First-principles data

According to DFT-r2SCAN, Ga2Ti3O8 (space group P-3m1) has a calculated bandgap energy of 1.34 eV.
According to G0W0 with spin-orbit coupling, SrBiO2Cl (space group Cmcm) has a calculated bandgap energy of 4.96 eV. Experimentally, SrBiO2Cl (Cmcm) has a band gap of 3.5 eV (powder).
At the DFT-r2SCAN level, Li6 Mg1 P1 Zn1 (space group P3m1) shows a volume per atom of 15.5 Å³ per atom.
At the DFT-r2SCAN level, Ba3 O5 Ti1 (space group P4/mmm) shows a volume per atom of 16.6 Å³ per atom.